{"compound": "InGaPAs", "space_group": "P-4m2, No. 115", "method": "HSE06@PBE", "calculated minimum vertical band gap [eV]": 0.864}
{"compound": "Al3GaO6", "space_group": "R3, No. 146", "method": "HSE06@PBE", "calculated minimum vertical band gap [eV]": 6.356, "measured": "Al3GaO6 (alloy, R-3c): band gap = 7.88 eV (film, XPS energy-loss onset)"}